Calculated properties

Within DFT-PBEsol, the (001) surface of RhCo in C2/m (8.6 Å film) (remark: doubtful) is found to have a total magnetic moment per atom of 1.23 μ_B/atom.
Within DFT-r2SCAN, MnSnNi₆ in Fm3̄m is found to have a total magnetic moment per atom of 0.78 μ_B/atom.
Within DFT-HSE06, FeCo₁₀Ni in Pmm2 (remark: doubtful: the cell isn't fully relaxed) is found to have a total magnetic moment per atom of 1.96 μ_B/atom.
Within DFT-r2SCAN, a (100)-oriented Sc₂Mn₂CSi₂ surface in I4/mmm (7.5 Å thin film) is found to have a total magnetic moment per atom of 0.82 μ_B/atom.
a (110)-oriented WIrCo₂ surface in Cmcm (9.1 Å thin film) was studied in mBEEF, where its total magnetic moment per atom equals 0.65 μ_B/atom.
FeNi₅ in P2/m was studied in DFT-PBEsol, where its total magnetic moment per atom equals 0.96 μ_B/atom.
Within DFT-r2SCAN, a (100) film of CaCuP₂ (thickness t ≈ 10 Å (ordered-cell indices), La substitution at the outermost Ca sites) is found to have a total magnetic moment per atom of 0.03 μ_B/atom.
Within DFT-HSE06, the (0001) surface of MgNi3 in P63/mmc (6.2 Å film) (remark: doubtful) is found to have a total magnetic moment per atom of 0.59 μ_B/atom.
A (10-11) film of Fe₃AlGe (thickness t ≈ 8 Å (ordered-cell indices), In substitution at the outermost Al sites) was studied in DFT-r2SCAN, where its total magnetic moment per atom equals 1.39 μ_B/atom.
Within DFT-HSE06, a (10-10) film of Mg₆MnGa₂ (thickness t ≈ 14 Å (ordered-cell indices), Sn substitution at the outermost Ga sites) is found to have a total magnetic moment per atom of 0.48 μ_B/atom.
The (100) surface of HfFeGe in I4/mmm (3.7 Å film) was studied in DFT-r2SCAN, where its total magnetic moment per atom equals 0.54 μ_B/atom.
Within DFT-PBEsol, a (110)-oriented MnNi₂Ga₃ surface in P4/mmm (7.7 Å thin film) is found to have a total magnetic moment per atom of 0.46 μ_B/atom.
Ti2NiAl3 in P63/mmc was studied in DFT (LDA) (remark: doubtful), where its total magnetic moment per atom equals 0.00 μ_B/atom.
The (11-20) surface of Co4NiCu2 in R3m (3.7 Å film) was studied in DFT-r2SCAN, where its total magnetic moment per atom equals 1.24 μ_B/atom.
A (10-10) film of Hf₂Mn₃Fe (thickness t ≈ 12 Å (ordered-cell indices), Co substitution at the outermost Mn sites) was studied in DFT-PBEsol, where its total magnetic moment per atom equals 0.52 μ_B/atom.
Within TM, AgLiMnAsTe4 in I-4 is found to have a total magnetic moment per atom of 0.50 μ_B/atom.
Within HLE17, CrCoP in Pnma is found to have a total magnetic moment per atom of 1.21 μ_B/atom.
Within DFT-PBEsol, a (001)-oriented InNiO₃ surface in Pnma (7.6 Å thin film) is found to have a total magnetic moment per atom of 0.08 μ_B/atom.
a (112̄0)-oriented NiPt surface in P3m1 (4.0 Å thin film) was studied in DFT-HSE06, where its total magnetic moment per atom equals 0.84 μ_B/atom.
Within HSE06+D3(BJ), CuCl4 in C2/m is found to have a total magnetic moment per atom of 0.20 μ_B/atom.
a (0001)-oriented MgCrO₃ surface in R3̄ (9.1 Å thin film) was studied in HSEsol, where its total magnetic moment per atom equals 0.40 μ_B/atom.
Fe₉Al₂In₁₀ in C2 was studied in DFT-PBEsol, where its total magnetic moment per atom equals 0.89 μ_B/atom.
Within vdW-DF2, the (11-20) surface of CeGa2 in P6/mmm (4.2 Å film) is found to have a total magnetic moment per atom of 0.51 μ_B/atom.
Within HISS, a (001) film of Fe3Co4 (about 10 Å thick ({100} on the underlying cubic axes), with Ni for the outermost Co) (remark: doubtful: the cells may be in different spin or electronic states, so their differences needn't come from the stated change) is found to have a total magnetic moment per atom of 2.27 μ_B/atom.
Within r2SCAN+rVV10, Co₄Ni in I4/m is found to have a total magnetic moment per atom of 1.61 μ_B/atom.
Within DFT-r2SCAN, a (11-20) film of NbPtCu (about 9 Å thick, with Mn for the outermost Cu) is found to have a total magnetic moment per atom of 0.55 μ_B/atom.
Within DFT-r2SCAN, SmRh₂Ge₂ in I4/mmm is found to have a total magnetic moment per atom of 1.16 μ_B/atom.
a (001)-oriented Ca₃CrN₃ surface in Cmcm (10.0 Å thin film) was studied in DFT-HSE06, where its total magnetic moment per atom equals 0.14 μ_B/atom.
Mn2IrPtSn2 in P-4m2 was studied in DFT-PBEsol (remark: doubtful), where its total magnetic moment per atom equals 1.13 μ_B/atom. When MnPt0.5Ir0.5Sn (alloy, cubic half-Heusler, F-43m) is measured, the saturation moment per atom is 0.9267 μB (5 K, SQUID-VSM isothermal magnetisation).
Within DFT-PBEsol, a (100)-oriented CeCoGe surface in P4/nmm (6.1 Å thin film) is found to have a total magnetic moment per atom of 0.15 μ_B/atom.
Within DFT-HSE06, MnAu₅Cu₆ in Immm is found to have a total magnetic moment per atom of 0.37 μ_B/atom.
A (100) film of TiFePt₂ (film thickness ca. 8 Å, Miller indices {110} in the underlying tetragonal lattice, Mn substitution at the outermost Fe positions) was studied in DFT-r2SCAN (remark: doubtful), where its total magnetic moment per atom equals 0.73 μ_B/atom.